Calculated properties

When the (010) surface of orthorhombic BaH2 (6.2-Å-thick slab) is calculated with optB88-vdW, the electron affinity χ is 1.33 eV.
As measured, the (110) surface of ZnS (F-43m) has an electron affinity of 3.8 eV ((110) face, photoemission ionisation energy minus band gap). When the (110) surface of sphalerite (ZnS) (11.4-Å-thick slab) is calculated with HSE06@PBE, the electron affinity χ is 3.27 eV.